Simulation summary

Crystal & Space group & Case & Theory & Remark & Workfunction [eV] & measured \\
\hline
Heusler LiPd$_2$Ga & - & (110) slab, film 8.4 angstroms in thickness & DFT (LDA) & - & 4.2 & - \\
YAuSn & - & (10$\bar{1}$0)-cut slab, thickness of about 8 Å, with substitution of the outermost Sn by Al & DFT-PBE & - & 4.3 & - \\
HfSeTe & No. 8 & atomically thin sheet, thickness 1 layer & DFT (LDA) & doubtful & 5.0 & - \\
LiRhAl$_2$ & No. 225 & (110) slab, film 6.4 angstroms in thickness & DFT-r2SCAN & - & 4.2 & - \\
CoPd & - & (001)-cut slab, slab thickness ca. 9 Å, Miller indices {311} in the underlying cubic lattice, Ir substitution at the outermost Pd positions & DFT-PBEsol & - & 5.5 & - \\
MnP-type iridium monosilicide & - & (001) slab, film 9.4 angstroms in thickness & DFT-PBE & - & 4.6 & IrSi (Pnma): work function = 5.08 eV (photoemission in UHV) \\
Ti$_2$HfCN$_2$ & No. 44 & (010) slab, film 6.5 angstroms in thickness & DFT (LDA) & - & 3.4 & - \\
Cu$_4$Al$_3$ & No. 166 & (11$\bar{2}$0) slab, film 5.4 angstroms in thickness & DFT-PBE & - & 4.0 & - \\
WSeTe & No. 186 & atomically thin sheet, number of layers: 4 & DFT (LDA) & doubtful & 5.2 & - \\
4H-elemental silver & No. 194 & (0001) slab, film 7.0 angstroms in thickness & DFT-PBEsol & - & 4.7 & Ag (Fm-3m): work function = 4.64 eV \\
Pd$_2$GeSi & No. 26 & (010) slab, film 18.8 angstroms in thickness & optB86b-vdW & - & 4.5 & - \\
bcc vanadium & - & (110) slab, film 8.4 angstroms in thickness & DFT-PBE & - & 4.8 & V (Im-3m): work function = 4.3 eV (bulk) \\
AgBiPCl & - & S substituting for P in a sheet, under +1% of biaxial strain in its plane, 25% S & DFT-PBEsol & doubtful & 3.9 & - \\
Sr$_2$CuO$_4$ & No. 139 & (001) slab, film 18.3 angstroms in thickness & DFT-PBEsol & - & 3.8 & - \\
InSbSe3 & C2/m & sheet, 2 layers & PBE+D3(BJ) & - & 5.4 & - \\
In$_2$GaAl$_3$As$_6$ & No. 12 & (100) slab, film 6.8 angstroms in thickness & DFT (LDA) & - & 4.3 & - \\
Pb$_3$SSe$_2$ & No. 71 & (001) slab, film 6.4 angstroms in thickness & DFT-r2SCAN & doubtful & 4.5 & - \\
LiSr$_2$Ge$_3$ & No. 58 & (010) slab, film 5.9 angstroms in thickness & DFT-PBEsol & - & 2.5 & - \\
InAlN$_2$ & No. 166 & (10$\bar{1}$0) slab, film 4.5 angstroms in thickness & DFT-PBE & - & 4.5 & - \\
rock salt hafnium monocarbide & - & (110) slab, film 8.1 angstroms in thickness & DFT-PBEsol & - & 3.8 & HfC (Fm-3m): work function = 3.4 eV \\
aluminum arsenide (AlAs) & - & (110)-cut slab, thickness of about 8 Å, with substitution of the outermost As by N & rVV10 & - & 5.0 & - \\
vanadium phosphide (VP) & - & (10$\bar{1}$0)-cut slab, ~8 Å thick & DFT-PBEsol & - & 4.8 & - \\
Hf$_3$NbN$_4$ & No. 12 & (100) slab, film 10.4 angstroms in thickness & DFT-PBE & - & 4.1 & - \\
Sr & Im-3m & (311) surface, 5.1 Å film & AM05 & - & 1.2 & Sr (Fm-3m): work function = 2.59 eV (experimental value quoted from Michaelson's 1977 compilation) \\
Ni$_3$Sn$_2$Sb$_2$ & No. 12 & (110) slab, film 11.3 angstroms in thickness & DFT-PBE & - & 4.3 & - \\
Hf$_2$TiCN$_2$ & No. 44 & (010) slab, film 9.0 angstroms in thickness & PBE+rVV10L & - & 2.9 & - \\
HfZrC2 & R-3m & (10-10) surface, 4.7 Å film & DFT-PBE & - & 3.9 & - \\
ZrTiSi$_4$ & No. 38 & (010) slab, film 3.6 angstroms in thickness & DFT-PBE & - & 4.5 & - \\
zirconium disilicide (ZrSi$_2$) & No. 63 & (110) slab, film 3.6 angstroms in thickness & DFT-PBE & - & 3.1 & ZrSi2 (Cmcm): work function = 3.8 eV (298 K) \\
cubic lanthanum dihydride & - & (111) slab, film 9.7 angstroms in thickness & r2SCAN+D4 & - & 2.5 & - \\
delta′-Ti2N & I41/amd & (110) surface, 7.3 Å film & DFT-PBE & - & 3.3 & - \\
PdIn$_2$ & - & (010)-cut slab, ~7 Å slab cut parallel to the {100} planes of the tetragonal parent structure & DFT-PBEsol & - & 4.4 & - \\